Mn3Ni4Pt [I4/mmm, no. 139] by PBEsol → volume 11.3 Å³/atom
CrMn3Ta4 [P4/mmm, no. 123] by PBEsol → volume 14.0 Å³/atom
Br6In2KSc [R3, no. 146], R3 atomic arrangement with 70% mixed pairs by PBEsol → volume 34.6 Å³/atom
MgO4V2 [Cmcm, no. 63], spin-unpolarized by PBEsol → volume 8.9 Å³/atom; vs lab value: MgO4V2 (Fd-3m): volume = 10.66 Å³/atom (diffraction)
MoO12W3 [Pmmm, no. 47] by PBEsol → volume 13.8 Å³/atom
RbTlCu4Cl4I2 [Pm] by SG4 → volume 25.7 Å³/atom
C2GaPbSc4 [P-6m2, no. 187] by r2SCAN → volume 18.0 Å³/atom
V2WSi6 [C222], +2% uniaxial strain along [001] by HSE06 → volume 12.9 Å³/atom
CrTi3Zr2 [R-3m, no. 166] by PBEsol → volume 17.5 Å³/atom
OsPd6Zn [P4/mmm, no. 123] by MACE-MPA-0 (machine-learned potential) → volume 15.0 Å³/atom
bcc Pt by optB88-vdW → volume 16.0 Å³/atom; vs lab value: Pt (Fm-3m): volume = 15.08 Å³/atom (diffraction)
NNbTa [Cm, no. 8], (001) plane strained biaxially by +1.5% by r2SCAN → volume 13.6 Å³/atom
Cr6GaPd [Pm-3, no. 200] by PET-OMat-S (machine-learned potential) → volume 12.3 Å³/atom
CdCu2SiTe4 [Aem2, no. 39] by PET-OMat-S+D3(BJ) (machine-learned potential) → volume 27.4 Å³/atom
Cd7ZnS7Se [R3m] by PBEsol → volume 24.5 Å³/atom
C3NTi2V2 [R-3m, no. 166] by HISS → volume 9.0 Å³/atom